ordered CdS0.5Se0.5 (P-4m2) by GGA-PBE (remark: doubtful) → mean electronic relative permittivity 7.485, long-wavelength refractive index (mean over directions) 2.736 [measured: CdS0.5Se0.5 (alloy, P63mc): refractive index 2.35 (film, transmission)]
potassium hydride (Fm-3m) by GGA-PBE → mean electronic relative permittivity 2.723, long-wavelength refractive index (mean over directions) 1.650, birefringence (extraordinary less ordinary index) 0.000 [measured: refractive index 1.453 (at 589 nm, 298 K)]
CuLiS (P6_3/mmc) by GGA-PBE (remark: doubtful) → mean electronic relative permittivity 8.459, long-wavelength refractive index (mean over directions) 2.908
ZrSi5C6 (P3m1), in the unit cell of TiSi5C6 by GGA-PBEsol (remark: doubtful) → mean electronic relative permittivity 11.27, long-wavelength refractive index (mean over directions) 3.357
AlYIn2N4 (Cm) by GGA-PBE (remark: doubtful) → mean electronic relative permittivity 7.135, long-wavelength refractive index (mean over directions) 2.671
potassium aluminum tetrafluoride (I-4m2), shear strain of +3% between the [100] and [001] directions by r2SCAN+D4 → mean electronic relative permittivity 1.770
diindium pentatelluride (I4/m) by GGA-PBEsol (remark: doubtful) → mean electronic relative permittivity 16.29, long-wavelength refractive index (mean over directions) 4.036
layered hexagonal aluminum nitride (P6_3/mmc), relaxed from P63/mmc by PBE+D3(BJ) → mean electronic relative permittivity 4.615, long-wavelength refractive index (mean over directions) 2.148, birefringence (extraordinary less ordinary index) 0.108 [measured: AlN (P63mc): electronic permittivity 4.6; AlN (phase not stated): refractive index 2.2 (visible light)]
CuAgCl2 (P-4m2) by PBE+D3(BJ) (remark: doubtful) → mean electronic relative permittivity 5.321, long-wavelength refractive index (mean over directions) 2.307
WSSe (Pm), under biaxial strain of -3.6% in the (001) plane, other dimensions fixed by PBE+D3(BJ) (remark: doubtful) → mean electronic relative permittivity 12.89, long-wavelength refractive index (mean over directions) 3.590
SrTiO3 (P4mm) by r2SCAN+D3(BJ)-ATM → mean electronic relative permittivity 5.553, long-wavelength refractive index (mean over directions) 2.357, birefringence (extraordinary less ordinary index) -0.027 [measured: SrTiO3 (Pm-3m): refractive index 2.409 (single crystal, at 589 nm, Verneuil boule); SrTiO3 (perovskite, Pm-3m): electronic permittivity 5.2; SrTiO3 (phase not stated): size of the birefringence 0.0024 (single crystal, fully 18O-substituted, approximate low-temperature maximum, under 1.40 kV/cm along [110], rotating analyzer)]
Y2ScInN4 (R3m), -1.5% biaxial strain in the (0001) plane by GGA-PBEsol (remark: doubtful) → mean electronic relative permittivity 10.31, long-wavelength refractive index (mean over directions) 3.211
ordered Mg0.25Cd0.25Zn0.5O (Amm2), (001) biaxial strain, ε = -2.4% by GGA-PBE (remark: doubtful) → mean electronic relative permittivity 5.093, long-wavelength refractive index (mean over directions) 2.257
ferroelectric lithium tantalate by GGA-PBE → mean electronic relative permittivity 5.003, long-wavelength refractive index (mean over directions) 2.237, birefringence (extraordinary less ordinary index) 0.030 [measured: electronic permittivity 4.75 (single crystal, at 500 nm, along c, square of index near 500 nm, not long-wavelength limit), refractive index 2.175 (single crystal, at 589 nm), size of the birefringence 0.006 (single crystal, at 589 nm)]
TlAlF4 (P4/mmm), +1.5% uniaxial strain along [001] by GGA-PBEsol → mean electronic relative permittivity 2.818
hawleyite (cadmium(II) sulfide), (111) biaxial strain, ε = -0.75% by GGA-PBEsol (remark: doubtful) → mean electronic relative permittivity 6.465, long-wavelength refractive index (mean over directions) 2.543 [measured: unstrained CdS (hawleyite, F-43m): refractive index 2.5 (at 589 nm); unstrained CdS (zincblende, F-43m): electronic permittivity 5.27]
Al4SbAs3 (P-43m) by GGA-PBEsol (remark: doubtful) → mean electronic relative permittivity 10.69, long-wavelength refractive index (mean over directions) 3.269
WZ indium(III) phosphide by GGA-PBEsol (remark: doubtful) → mean electronic relative permittivity 11.53 [measured: InP (zincblende, F-43m): electronic permittivity 9.55]
GaSrLi3Te4 (P-43m) by GGA-PBE (remark: doubtful) → mean electronic relative permittivity 6.123, long-wavelength refractive index (mean over directions) 2.474
zirconium(IV) sulfide (Pca2_1), +0.75% uniaxial deformation along [100] by GGA-PBEsol (remark: doubtful) → mean electronic relative permittivity 13.49, long-wavelength refractive index (mean over directions) 3.672 [measured: unstrained ZrS2 (P-3m1): electronic permittivity 9.23 (in the basal plane, infrared reflectivity), refractive index 3.14 (at 589 nm, middle principal value)]
ordered Ga0.5Al0.5P0.5As0.5 (Pmm2), under biaxial strain of +1% in the (001) plane, other dimensions fixed by GGA-PBEsol (remark: doubtful) → mean electronic relative permittivity 10.68, long-wavelength refractive index (mean over directions) 3.267
AlSb (F-43m), +2.4% biaxial strain in the (111) plane by GGA-PBEsol (remark: doubtful) → mean electronic relative permittivity 12.55, long-wavelength refractive index (mean over directions) 3.543 [measured: unstrained AlSb (F-43m): electronic permittivity 10.2 (optical dielectric constant), refractive index 3.2 (298 K)]
cubic aluminium phosphide by PBE+D3 → mean electronic relative permittivity 8.114, long-wavelength refractive index (mean over directions) 2.849, birefringence (extraordinary less ordinary index) 0.000 [measured: electronic permittivity 7.54, refractive index 3 (zincblende, 298 K)]
TaScBa2O6 (Pmm2) by GGA-PBEsol (remark: doubtful) → mean electronic relative permittivity 5.138, long-wavelength refractive index (mean over directions) 2.267